Simulation summary

Task: estimate the DFT (PBEsol) result for TiSi3O8 [P2/m].
Answer: direction-averaged hole mass m_h (harmonic mean) 1.555 m₀

Q: What does CHGNet 0.3.0 (machine-learned potential) give for Na2S [P63/mmc]?
A: The atomic volume is 20.5 Å3/atom.
In the lab, Na2S (Fm-3m) shows a volume of 23.39 Å³/atom (diffraction).

Q: What does MACE-MPA-0 (machine-learned potential) give for B2 PdLi?
A: The atomic volume is 13.5 Å3/atom.
As measured, it has a volume of 13.19 Å³/atom (diffraction).

Task: estimate the rev-vdW-DF2 result for SnS [P4/nmm, tetragonal].
Answer: calculated energy gap 0.27 eV
Experiment gives SnS (orthorhombic, Pnma) a band gap of 1.09 eV (300 K, direct).

Task: estimate the DFT (PBE) result for MgCdZnS₃ [P3m1, trigonal] (+1.2% isotropic strain within the (0001) plane).
Answer: atomic volume 23.4 Å3/atom

Q: What does GW (G0W0@PBE) give for Ba₂SnTiO₆ [Amm2, orthorhombic] (-0.5% isotropic strain within the (001) plane)?
A: The calculated direct band gap is 4.255 eV.

Task: estimate the DFT-LDA result for Hf2ZrVS8 [P-3m1] (remark: doubtful: it includes the strain energy of another functional's geometry).
Answer: E_f -1.47 eV per atom

Task: estimate the RPBE result for Sn₃Ge₃N₈ [C2, monoclinic] (uniaxial [100] strain of +0.5%) (remark: doubtful).
Answer: direction-averaged hole mass m_h (harmonic mean) 1.552 m₀

Q: What does DFT-LDA give for MgBe₂P₂ [P-3m1, trigonal]?
A: The incompressibility is 97 GPa.

Q: What does DFT (PBE) give for PX-phase PbTiO₃ (+2% axial strain along [110] at fixed cross-section)?
A: The calculated direct band gap is 2.397 eV.

Q: What does PET-OMAD-S (machine-learned potential) give for InB₂N₃ [Cmc2₁, orthorhombic] (-1.5% isotropic strain within the (100) plane)?
A: The atomic volume is 8.1 Å3/atom.

Q: What does rev-vdW-DF2 give for Ga₄O [P-43m, cubic]?
A: The density of states within about 0.2 eV of the Fermi energy is 0.640 states/eV per atom.

Q: What does DFT (r2SCAN) give for NbSi₂C₃ [I-4m2, tetragonal] (uniaxial [001] strain of -2%)?
A: The lattice parameter a is 3.188 Å, the lattice parameter c is 13.68 Å, the calculated density is 4.421 g/cm³, the average nearest-neighbor distance is 1.930 Å, the shortest C–neighbor distance in the first coordination shell is 1.897 Å and the maximum first-shell C–neighbour separation r_max is 2.074 Å.

Task: estimate the PET-OMAD-S (machine-learned potential) result for rock-salt AgCl [Fm-3m] (+3% biaxial strain in the (110) plane).
Answer: ΔE vs. the undeformed cell 4.328 meV/atom and mean in-plane stress (negative in compression) 1.155 GPa

Task: estimate the PET-OMat-S (machine-learned potential) result for Si₈C₃Ge₅ [Cm, monoclinic] (+2.4% isotropic strain within the (001) plane).
Answer: ΔE vs. the undeformed cell 12.26 meV/atom and mean in-plane stress (negative in compression) 4.591 GPa

Q: What does DFT (PBE) give for a two-dimensional (2D) nanosheet of Bi₂Se₂Te (biaxially strained in plane by -1.5%)?
A: The E_vac − E_VBM is 5.91 eV.